According to r2SCAN, LaRh3Si2 in P6/mmm has a lowest optical phonon frequency at Γ (imaginary shown as negative) of 62.02 cm⁻¹. Experiment gives BN (hexagonal (layered), P63/mmc) a smallest direct gap of 6.42 eV (film, 300 K, photocurrent excitation spectroscopy). At the PBEsol level, w-BN in P63mc (under uniaxial strain of +2% in the [0001] direction, other dimensions fixed) shows a theoretical minimum direct band gap of 7.793 eV. According to PBE, Ga2AlN3 in P-3m1 (pressurized to 8 GPa) (remark: doubtful) has an orientationally averaged effective hole mass (harmonic average) of 0.756 m_0. According to PBEsol, ScPb2TaO6 in Imm2 (Pmm2 order with 100% unlike pairs) has a V/N of 13.6 Å³ per atom. At the PBE level, LaRhSi3 in I4mm shows a (ρλ)_c of 19.33 10⁻¹⁶ Ω m². According to r2SCAN, TiNb in Pmm2 has a theoretical bandgap energy of 0.00 eV. At the PBE level, InGa3B4O12 in R32 (-2.4% biaxial strain in (0001), no Poisson relaxation) shows an average distance from each atom to its closest neighbor of 1.496 Å, a distance from oxygen to the closest atom in its first coordination shell of 1.353 Å and a distance from oxygen to the furthest atom in its first coordination sphere of 1.377 Å. According to PET-OMAD-S (machine-learned potential), tetragonal BaTiO3 has a lowest optical phonon frequency at Γ (imaginary shown as negative) of -117.2 cm⁻¹. At the PBE level, a free-standing 2D crystal of SbVSe4 (cell parameters taken from SbNbSe4) (remark: doubtful) shows an average distance from each atom to its closest neighbor of 2.579 Å and an average distance from the V site to its 6 nearest neighbors of 2.555 Å. According to PBE, RhCo4Ag in P-6 (+3% (10-10) biaxial strain) has a V/N of 13.2 Å³ per atom. According to HSE06, skutterudite IrSb3 (uniaxial strain ∥ [111]: -0.8%) has a theoretical bandgap energy of 0.70 eV. According to r2SCAN, TiWO5 in Pmm2 (uniaxial strain ∥ [010]: -1.6%) has a distance from titanium to the furthest atom in its first coordination sphere of 1.791 Å and an average strain perpendicular to the loading direction of 0.397 %. At the PET-OMat-S (machine-learned potential) level, Ti3TaSi3Ge in Pm shows an E_form of -0.63 eV/atom. According to HSE06@PBE, Si2CN4 in Aea2 (+2.4% biaxial strain in the (001) plane) has a theoretical minimum direct band gap of 5.773 eV. At the AM05 level, Sr3Nb2SnO9 in P4/mmm (remark: doubtful: it includes the strain energy of another functional's geometry) shows an E_form of -2.77 eV/atom. Measurements on Co3CdN (Pm-3m) find a volume of 11.34 Å³/atom (diffraction). At the SevenNet-0 (machine-learned potential) level, Co3CdN in Pm-3m shows a V/N of 11.4 Å³ per atom.